{"formula": "ZnRe2O8", "sg": "P-3m1", "xc": "r2SCAN", "net magnetization [μ_B/atom]": 0.0}
{"formula": "RbGeBr3", "sg": "R3c", "xc": "r2SCAN+rVV10", "ρ [g/cm³]": 3.94, "E_hull (compound itself excluded from the hull) [meV/atom]": 17, "cohesion energy [eV/atom]": 3.04}
{"formula": "SmVO4", "sg": "I41/a", "xc": "HSE06", "B (HSE06) [GPa]": 149, "modulus of rigidity from HSE06 [GPa]": 62, "modulus of elasticity (HSE06) [GPa]": 163, "lab value": "bulk modulus = 133 GPa (powder, high-pressure XRD in methanol-ethanol-water)"}
{"formula": "SnS:Li ([Li] = 10^18.7 cm⁻³, growth temperature 300 °C, anion share 0.9)", "xc": "VASP (PBEsol)", "log₁₀ of the hole density in cm⁻³": 18.89, "acceptor ionisation energy [eV]": 0.00139, "log₁₀(solubility/cm⁻³)": 19.68, "supersaturation Δμ [eV]": -0.211}
{"formula": "CsPt", "sg": "Cmcm", "xc": "PBE", "volume per atom [Å3/atom]": 38}
{"formula": "TlPb2BrCl6", "sg": "P21/m", "xc": "r2SCAN", "clamped-ion permittivity ε∞ computed with the r2SCAN functional": 4.32}
{"formula": "Si: silicon with 1 B and 3 O added, and 1 Si removed, in charge state −1, structure afd9dc", "xc": "Our DFT code (PBEsol)", "E_rel (start = 0) [eV]": -1.03}
{"formula": "GaAs with 2×10¹³ cm⁻³ Zn at +0.55% strain", "xc": "effective-mass theory with HSE06 parameters and dopant level", "dopant ionisation energy [meV]": 21.8, "√⟨r²⟩ [nm]": 4.30}
{"formula": "LiBa3Pd6Ag2(0001) surface", "sg": "R-3m", "case": "another termination", "xc": "r2SCAN", "surface energy σ [J/m²]": 0.6}
{"formula": "Th", "sg": "Pm-3n", "xc": "PBE", "ρ [g/cm³]": 11.75, "cohesion energy [eV/atom]": 6.15, "DOS at the Fermi level [per eV per atom]": 1.51, "lab value": "Th (Fm-3m): cohesive energy = 598 kJ/mol (0 K); Th (cubic, Fm-3m): density = 11.66 g/cm³ (single crystal, 298 K)"}
{"formula": "TiN: the TiN(001) surface with 1 C, 1 O and 2 H added, and 1 Ti removed, structure e1f9be", "xc": "r2SCAN", "E_rel (start = 0) [eV]": -1.39}
{"formula": "MgSnI4", "sg": "C2/m", "xc": "HSE06+D3", "E_f [eV/atom]": -0.8}
{"formula": "⅓ F + ⅓ H + ⅓ OLi on Si(111) at −3% strain", "xc": "Our DFT code (LDA)", "remark": "counted from the hydrogen-terminated face", "Δ(surface stress) [N/m]": 0.134}
{"formula": "CaTaB4", "sg": "P6/mmm", "xc": "PBE", "volume per atom [Å3/atom]": 10}
{"formula": "thallium-doped Ge–25% Si alloy grown at 900 °C with a dopant concentration of 10^19.45 cm⁻³", "xc": "VASP (PBEsol with hybrid band edges)", "remark": "in holes, at the solubility limit", "log10 of the doping limit per cubic centimeter": 15.99}
{"formula": "GaAlPSe", "sg": "R-3m", "xc": "optB86b-vdW", "E_f [eV/atom]": -0.6}
{"formula": "PbSbO2Br", "sg": "I4mm", "xc": "rev-vdW-DF2", "net magnetization [μ_B/atom]": 0.0}
{"formula": "Ba3Pd4P4", "sg": "P1", "xc": "r2SCAN", "volume per atom [Å3/atom]": 26}
{"formula": "Tl3SbO3", "sg": "P213", "xc": "r2SCAN+rVV10", "ρ [g/cm³]": 8.38, "E_hull (compound itself excluded from the hull) [meV/atom]": 42, "cohesion energy [eV/atom]": 3.61}
{"formula": "LiLa2Mg3", "sg": "P4332", "case": "ion: H, by: interstitial", "xc": "the learned potential PET-MAD (on structures that it relaxed and DFT didn't)", "H interstitial migration energy Em (machine learning interatomic potential) [eV]": 0.17, "Em (H_i, 3D, MLIP) [eV]": 0.17}
{"formula": "Ca2ZnO2Br2", "sg": "I4/mmm", "xc": "r2SCAN+rVV10", "E_f [eV/atom]": -2.4}
{"formula": "Li9Rh11Ga24", "sg": "C2/m", "case": "H_i defect", "xc": "r2SCAN", "E_bind (single H interstitial) [eV]": -0.30, "relaxation volume of one H interstitial [Å³]": 3.1, "change in total cell magnetisation on addition of one hydrogen atom [μ_B]": 0.00}
{"formula": "NiPdIn2", "sg": "Fm-3m", "xc": "r2SCAN+rVV10", "ρ [g/cm³]": 10.15, "cohesion energy [eV/atom]": 3.99, "DOS at the Fermi level [per eV per atom]": 0.37}
{"formula": "AcPtSi(001) surface", "sg": "P4/nmm", "xc": "r2SCAN+rVV10", "surface energy σ [J/m²]": 0.6}
{"formula": "Cs2AgSbBr6 double perovskite", "xc": "HSE06", "theoretical minimum vertical gap between the valence and conduction bands [eV]": 2.66}
{"formula": "YPdPb", "sg": "F-43m", "case": "(110) surface", "xc": "r2SCAN+rVV10", "work function φ [eV]": 3.8}
{"formula": "aluminum-doped germanium with a dopant concentration of 10^18.1 cm⁻³, grown at 650 °C under a hydrogen partial pressure of 10^−1 bar and subsequently annealed at 300 °C", "xc": "VASP (PBEsol with hybrid band edges)", "remark": "an upper limit", "compensating charge density (log10 of the value in cm⁻³)": 12}
{"formula": "TaS2I2", "sg": "P-1", "xc": "HSE06+D3", "E_f [eV/atom]": -0.7}
{"formula": "TiNb4GaSn2", "sg": "I4/mcm", "xc": "r2SCAN", "E_f [eV/atom]": -0.4}
{"formula": "NiInSn(01-12) surface", "sg": "R-3m", "xc": "PET-MAD (on structures that it relaxed, not DFT)", "dissociative adsorption barrier of gas-phase H2 (MLIP, on MLIP-relaxed structures) [eV]": 0.39}
{"formula": "Tm3Cu4Ge4", "sg": "Immm", "case": "(121) surface", "xc": "r2SCAN", "remark": "on (121), nearest to Cu and Ge", "dissociative chemisorption energy of NH3 with fragments on neighbouring sites at the r²SCAN level [eV]": -0.93}
{"formula": "NaBaThF7", "sg": "P21/m", "xc": "LDA", "ρ [g/cm³]": 6.19}